compound, space group, system, expt., method, volume [Å³/atom]
Pb3O4, P42/mbc, -2% biaxial strain in the (100) plane, "unstrained Pb3O4 (P42/mbc): volume 18.20 Å³/atom (293 K, diffraction)", SevenNet-0 (machine-learned potential), 19.5